Computed values

DFT (PBEsol) gives Cs4KRb3Te4 (P-43m, #215) an average high-frequency dielectric constant of 3.596, a mean long-wavelength refractive index of 1.896 and a Δn (ne − no) of 0.000.
DFT (PBEsol) predicts that Al2B2AsP3 (Pm, #6) (remark: doubtful) has an average high-frequency dielectric constant of 10.50 and a mean long-wavelength refractive index of 3.240.
DFT (PBEsol) gives LiAgZnSiSe3Te (P1, #1) (remark: doubtful) an average high-frequency dielectric constant of 7.631 and a mean long-wavelength refractive index of 2.763.
DFT (r2SCAN) gives Ba3GeS3O2 (Cmm2, #35) an average high-frequency dielectric constant of 4.137 and a mean long-wavelength refractive index of 2.034.
DFT (PBEsol) gives Zn4Si3GeN8 (P1, #1) an average high-frequency dielectric constant of 5.372 and a mean long-wavelength refractive index of 2.318.
DFT (r2SCAN) predicts that Li2HfO3 (lithium hafnate) (C2/m, #12) has an average high-frequency dielectric constant of 3.580 and a mean long-wavelength refractive index of 1.892.
DFT (PBEsol) predicts that Na4BaAs2 (R-3m, #166) (remark: doubtful) has an average high-frequency dielectric constant of 10.01 and a mean long-wavelength refractive index of 3.164.
DFT (PBEsol) predicts that BaSrCl4 (P4/mmm) (1 + 1 superlattice) has an average high-frequency dielectric constant of 3.037, a κl,avg (300 K) of 2.019 W/m·K, a phonon thermal conductivity perpendicular to the c-axis at 300 K of 2.125 W/m·K, a κL along the c axis at 300 K of 1.807 W/m·K, a direction-averaged lattice contribution to the thermal conductivity at 300 K with every element isotopically pure of 2.034 W/m·K and a mean long-wavelength refractive index of 1.743.
DFT (r2SCAN) gives Ba2LaNbO6 (I4/m) an average high-frequency dielectric constant of 4.491, a mean long-wavelength refractive index of 2.119 and a Δn (ne − no) of 0.033.
GAM predicts that LaYO3 (lanthanum yttrium oxide) (P2/m, #10) has an average high-frequency dielectric constant of 4.562 and a mean long-wavelength refractive index of 2.136.
r2SCAN+D4 gives CaAl2Te4 (P4/nbm, #125) (-1% isotropic strain within the (001) plane) an average high-frequency dielectric constant of 7.079 and a mean long-wavelength refractive index of 2.660.
DFT (LDA) predicts that Cs2CaBrClI2 (Immm, #71) has an average high-frequency dielectric constant of 3.088 and a mean long-wavelength refractive index of 1.757.
DFT (r2SCAN) predicts that chalcopyrite zinc silicon arsenide has an average high-frequency dielectric constant of 10.99 and a mean long-wavelength refractive index of 3.315. Experiment gives it an electronic permittivity of 10.308 (in the basal plane) and a refractive index of 3.1 (experimental value quoted from a compilation).
DFT (PBEsol) gives K2MgBrClI2 (Immm) an average high-frequency dielectric constant of 3.259 and a mean long-wavelength refractive index of 1.805.
DFT (r2SCAN) gives HP-bismuth(III) oxide (+1.6% biaxial strain in (0001), no Poisson relaxation) an average high-frequency dielectric constant of 6.150, a mean long-wavelength refractive index of 2.480 and a Δn (ne − no) of 0.054. Experiment gives unstrained Bi2O3 (monoclinic, P21/c) a refractive index of 2.45 (at 589 nm, only one index listed).
SOGGA predicts that Na2LaBiSe2S2 (P2/m, #10) has an average high-frequency dielectric constant of 7.185 and a mean long-wavelength refractive index of 2.680.